DFT results

Crystal	Space group	System	Method	Calculated band gap [eV]	measured
alpha-Ti	P63/mmc	+1.5% biaxial strain in the (10-10) plane	PBEsol	0.0	unstrained Ti (P63/mmc): band gap 0 eV (a metal, no gap)